Calculated properties

Task: estimate the HSE06 hybrid DFT result for Mo2S3Te (No. 11).
Answer: calculated energy gap 0.91 eV

Task: estimate the GGA-PBE result for the Na-Mg-Sn compound Na2MgSn (No. 194).
Answer: calculated energy gap 0.00 eV

Q: What does GGA-PBEsol give for a (001) slab of t-LaNbO4 (5.9 Å film)?
A: The calculated energy gap is 4.12 eV.
When bulk LaNbO4 (monoclinic fergusonite, C2/c) is measured, the band gap is 4.35 eV (powder, UV-vis diffuse reflectance).

Task: estimate the PBE0@PBE result for a two-dimensional structure of Pb4TeSe3.
Answer: calculated energy gap 2.00 eV

Task: estimate the PBE0@PBE result for Cs2Y2Hg2SeS5 (Amm2).
Answer: calculated energy gap 3.48 eV

Task: estimate the HSE06 hybrid DFT result for Li6MnCl8 (Fm-3m).
Answer: calculated energy gap 5.45 eV

Q: What does GGA-PBEsol give for a two-dimensional structure of ReSTe (No. 160) (1 layer)?
A: The calculated energy gap is 0.00 eV.

Q: What does RPBE give for a sheet of FeSe (P4/nmm) (1 layer) (remark: doubtful)?
A: The calculated energy gap is 0.00 eV.

Task: estimate the GGA-PBEsol result for a (0001) slab of tin oxide SnO2 (No. 152) (8.3 Å film).
Answer: calculated energy gap 1.79 eV
Measurements on bulk SnO2 (rutile, P42/mnm) find a band gap of 3.59 eV.

Q: What does WC give for the potassium gold tin germanide K2Au8Sn3Ge (No. 42)?
A: The calculated energy gap is 0.00 eV.

Task: estimate the GW (G0W0 from PBE) result for zinc-blende SiC.
Answer: calculated energy gap 2.22 eV
As measured, SiC (F-43m) has a band gap of 2.36 eV (3C, 300 K).

Q: What does HSE06@PBE give for the (010) surface of CdHgZnTe3 (Imm2) (4.6 Å film)?
A: The calculated energy gap is 2.26 eV.

Q: What does HSE06@PBE give for the cadmium magnesium zinc oxide CdMg4ZnO6 (No. 1)?
A: The calculated energy gap is 3.58 eV.

Task: estimate the HSE06@PBE result for tetragonal perovskite SrZrO3.
Answer: calculated energy gap 5.52 eV

Q: What does r2SCAN meta-GGA give for the La-Au-Ag-Al compound La2AuAgAl6 (No. 99)?
A: The calculated energy gap is 0.00 eV.

Q: What does r2SCAN+D3(BJ) give for InAl2P2As (Imm2)?
A: The calculated energy gap is 1.53 eV.

Task: estimate the GGA-PBE result for HfTaTiVSi8 (No. 8).
Answer: calculated energy gap 0.00 eV

Task: estimate the GGA-PBEsol result for a (11-20) slab of GaAlPSb (No. 160) (6.2 Å film).
Answer: calculated energy gap 0.15 eV

Task: estimate the HSE06@PBE result for a (010) slab of indium gallium aluminum phosphide InGaAlP3 (No. 44) (8.0 Å film).
Answer: calculated energy gap 1.98 eV

Q: What does rVV10 give for a two-dimensional structure of In2BrI (No. 38) (3 layers)?
A: The calculated energy gap is 1.21 eV.

Task: estimate the r2SCAN+rVV10 result for a two-dimensional structure of 1T-SnSe2 (No. 164) (2 layers).
Answer: calculated energy gap 0.92 eV
When bulk SnSe2 (P-3m1) is measured, the band gap is 1.21 eV (300 K, piezoreflectance).

Q: What does PBE0@PBE give for Mg3SnGe2Si2N8 (No. 1)?
A: The calculated energy gap is 3.35 eV.

Task: estimate the WC result for a (010) slab of titanium niobium oxide TiNbO4 (No. 65) (6.8 Å film).
Answer: calculated energy gap 0.00 eV

Q: What does r2SCAN meta-GGA give for the magnesium zinc oxide MgZnO2 (No. 156)?
A: The calculated energy gap is 2.21 eV.
In the lab, Mg0.5Zn0.5O (alloy) shows a band gap of 4.5 eV (film, metastable solid solution).